Computed values

| formula | space group | expt. | method | average volume per atom [Å³ per atom] |
|---|---|---|---|---|
| YNbO2(SeO3)2 | Cmce | - | DFT-r2SCAN | 14 |
| Cu24Ta8TeSe31 | R3m | - | r2SCANh | 23 |
| Dy2PtAl4Si2 | I4/mmm | - | DFT-r2SCAN | 19 |
| Sr23BeHf4O32 | Cmmm | - | DFT-r2SCAN | 17 |
| Na2Pb3I8 | C2/m | - | r2SCAN+rVV10 | 41 |
| K2BaBi3O9 | P-3m1 | - | DFT-r2SCAN | 15 |
| Ni2B | I4/mcm | volume = 8.82 Å³/atom (diffraction) | r2SCAN+rVV10 | 8 |
| Sr2InGe | P21/m | - | DFT-r2SCAN | 33 |
| (NH4)8(TeBr6)3(TeIBr5) | P4mm | - | HSE06+D3 | 18 |
| Pt5Te4 | P21/c | - | DFT-r2SCAN | 22 |
| Zn3Al2Se6 | R3 | - | DFT-HSE06 | 24 |
| Ca2CdAs2 | Cmc21 | volume = 25.44 Å³/atom (296 K, diffraction) | HSE06+D3 | 24 |